Task: estimate the r2SCAN+D3(BJ) result for a free-standing 2D crystal of ZrSeS2 [Pm, #6] (2-layer slab) (remark: doubtful).
Answer: electron affinity χ 4.92 eV

Experiment gives CdF2 (fluorite, Fm-3m) an electron affinity of 4 eV (single crystal, photoemission yield).
Q: What does HSE06@PBE give for the (111) surface of fluorite CdF2 [Fm-3m] (6.3 Å film)?
A: The electron affinity χ is 4.77 eV.

Q: What does r2SCAN give for a (0001) slab of 4H-Ge (6.7-Å-thick slab passivated with hydrogen)?
A: The electron affinity χ is 3.69 eV.

Q: What does r2SCAN give for the (110) surface of BaWO4 [I41/amd] (11.3 Å film)?
A: The electron affinity χ is 2.68 eV.

Task: estimate the r2SCAN+D4 result for a (11-20) slab of MgCaLi4Si2 [R3m, #160] (9.0 Å thick film).
Answer: electron affinity χ 3.09 eV

Q: What does PBEsol give for the (010) surface of ZrTiO4 [P21/m] (7.7 Å film)?
A: The electron affinity χ is 3.64 eV.

Q: What does PBEsol give for a (11-20) slab of In2CTe [R3m, #160] (7.9 Å thick film)?
A: The electron affinity χ is 4.20 eV.

Task: estimate the rev-vdW-DF2 result for a free-standing 2D crystal of Ge2PBr [Pmn21, #31] (1 layer thick).
Answer: electron affinity χ 4.46 eV

Q: What does PBEsol give for a (0 1 0) slab of B2NAs [C2/m, #12] (6.6 Å thick film)?
A: The electron affinity χ is 4.72 eV.

Task: estimate the HSE06@PBE result for a (11-20) slab of NbYN2S [P-6m2, #187] (5.5 Å thick film).
Answer: electron affinity χ 3.87 eV

Task: estimate the HSE06 result for a (0 1 0) slab of Si2GeN4 [P21/m, #11] (5.9 Å thick film).
Answer: electron affinity χ 4.07 eV

Task: estimate the rev-vdW-DF2 result for a sheet of Hf3S4Se2 [C2/m] (1 layer).
Answer: electron affinity χ 5.23 eV

Task: estimate the PBE0@PBE result for the (11-20) surface of CdBeSeTe [P3m1] (8.3 Å film).
Answer: electron affinity χ 3.24 eV

Experiment gives the (110) surface of GaP (F-43m) an electron affinity of 3.74 eV ((110) face, photoemission ionisation energy less the band gap).
Q: What does HSE06@PBE give for a (1 1 0) slab of 3C-GaP (9.6 Å thick film)?
A: The electron affinity χ is 4.17 eV.

Task: estimate the HSE06@PBE result for a sheet of WMoTe4 [C2/m] (2 layers) (remark: doubtful: the step to a band edge, which was taken from another method's bands, may not hold here).
Answer: electron affinity χ 3.41 eV

Q: What does r2SCAN give for the (100) surface of Ga6P3Sb2As [C2] (6.1 Å film)?
A: The electron affinity χ is 4.67 eV.